Calculated properties

1. hexagonal PbAl5Ba5 [P-6m2, no. 187]: DFT-r2SCAN a-axis lattice constant 6.107 Å, lattice parameter c 11.18 Å [experiment: a = 6.069, c = 11.12 Å (diffraction)]
2. monoclinic ordered Hf0.5Zr0.5H2 [C2/m, no. 12]: PET-OMat-S (machine-learned potential) cell volume per atom 8.9 Å³/atom
3. (100) tetragonal Na2KAsO4 surface [I-42m, no. 121], 5.7 Å thick film: DFT-PBEsol γ_surf 0.46 J m⁻²
4. tetragonal Ag2Sc [I4/mmm, no. 139]: optB88-vdW density of states within about 0.2 eV of the Fermi energy 0.414 states/eV per atom, Fermi-surface average of vF 5.071 10⁵ m/s
5. (010) orthorhombic Sc2Se3 surface [Pnma, no. 62], 5.7 Å thick film: PW91 CBM depth below vacuum 4.48 eV
6. HfZrN2 [P4/mmm], (110) surface, 6.9 Å film: DFT-PBE WF 2.19 eV
7. rock-salt NaF: DFT-PBE low-frequency dielectric constant 5.4 [experiment: static permittivity = 4.96 (bulk)]
8. t-Se, neutral lattice vacancy, 27-atom supercell at +3% (0001) epitaxial strain: rVV10 avg. 1NN radial relaxation around the defect (+ outward, − inward) -0.179 Å, largest atomic shift in the host crystal 0.228 Å
9. marcasite-type RuP2 [Pnnm], neutral Ru vacancy, 24-atom cell: DFT-r2SCAN avg. 1NN radial relaxation around the defect (+ outward, − inward) -0.072 Å, largest atomic shift in the host crystal 0.207 Å
10. Al3PAs2 [Imm2]: DFT-PBE a-axis lattice constant 4.004 Å, length of lattice vector b 12.01 Å, lattice parameter c 5.656 Å
11. (010) Na2SO4-V surface, 4.9 Å thick film: DFT (LDA) CBM depth below vacuum 1.88 eV
12. monoclinic Al3MoTi4 [Cm, no. 8], niobium dopant on a titanium site (next to 6 Al and 8 Ti), (100) biaxial strain ε∥ = -3% (ordered-cell indexing), 25% Nb: DFT-PBEsol density of states within about 0.4 eV of the Fermi energy 0.853 states/eV per atom
13. rhombohedral ordered Rb0.5K0.5H [R-3m, no. 166], neutral missing rubidium atom, 28-atom supercell, referenced to the pure elements: DFT-PBE E_f 2.71 eV
14. (100) monoclinic WAs2 surface [C2/m, no. 12], 8.0 Å thick film: WC WF 4.72 eV
15. monoclinic YLa3O6 [Pm, no. 6], neutral missing lanthanum atom (site 1 of 3), supercell size: 30 atoms: DFT-PBE (remark: doubtful) net magnetic moment of the simulation cell (spin only) 3 μB
16. monoclinic InAl2Ga3Sb6 [Cm, no. 8]: DFT-r2SCAN formation energy from the elements 0.06 eV atom⁻¹